Simulation summary

HfTa2VO8 (C222), at 3 GPa by DFT (PBEsol) -> volume 12.6 Å³/atom
Ta3Ir4Al (P4/mmm, tetragonal) by DFT (r2SCAN) -> volume 15.3 Å³/atom
Cd3Mg3S2Se4 (P3m1, trigonal), -1% uniaxial strain along [11-20] by hybrid DFT (HSE06) -> volume 26.3 Å³/atom
Pd5CuIn4 (P4/mmm, tetragonal) by DFT (PBEsol) -> volume 16.2 Å³/atom
RuGe2 (I4/mcm, tetragonal) by r2SCAN-L -> volume 15.8 Å³/atom
Pb5CdSeTe5 (P3m1, trigonal) by hybrid DFT (HSE06) -> volume 32.6 Å³/atom
AgAlS2 (P3m1) by WC -> volume 18.2 Å³/atom; vs expt.: volume = 18.14 Å³/atom (diffraction)
Zr5CrN6 (C2/m) by DFT (r2SCAN) (remark: not the ground state) -> volume 11.6 Å³/atom
Si (elemental silicon) by Tersoff (force field) -> volume 20.0 Å³/atom; vs expt.: volume = 20.02 Å³/atom (298 K, diffraction)
YCoGeSi (Cmcm) by PET-OMat-S (machine-learned potential) -> volume 17.0 Å³/atom
Ag4Al3 (I4mm, tetragonal) by DFT (PBEsol) -> volume 16.3 Å³/atom
Ta2B (ditantalum boride) (I4/mcm, tetragonal) by DFT (PBEsol) -> volume 13.4 Å³/atom; vs expt.: volume = 13.56 Å³/atom (diffraction)
GaIn3AlN5 (R3m), -1.5% uniaxial strain along [11-20] by DFT (PBEsol) -> volume 13.5 Å³/atom
ScBi2Se4 (R-3m, rhombohedral) by rVV10 -> volume 27.6 Å³/atom
MgNbCo2 (Fm-3m, cubic) by PET-OMat-S (machine-learned potential) -> volume 13.8 Å³/atom
Ti8Fe3Ag (P4/mmm) by EAM (force field) -> volume 15.9 Å³/atom
PtS2F2 (C2/m, monoclinic) by optB88-vdW -> volume 19.1 Å³/atom
Pd2Pt2Al (I4/mmm) by SCAN+rVV10 -> volume 14.3 Å³/atom
Cu2AlGaO4 (R-3m) by HSE12s -> volume 10.3 Å³/atom
As2S2Se (R3m, rhombohedral) by SevenNet-0+D3(BJ) (machine-learned potential) -> volume 21.2 Å³/atom
U2Zr (P6/mmm, hexagonal) by DFT (PBEsol) -> volume 19.7 Å³/atom
Pt3AgCu4 (Pmm2), -3% uniaxial strain along [010] by PET-MAD-S 1.6 (machine-learned potential) -> volume 13.8 Å³/atom
Mo2O3 (dimolybdenum trioxide) (R-3c, rhombohedral) by PET-MAD-S 1.6 (machine-learned potential) -> volume 10.4 Å³/atom
CN (Pnnm, orthorhombic), at 16 GPa by DFT (r2SCAN) -> volume 5.9 Å³/atom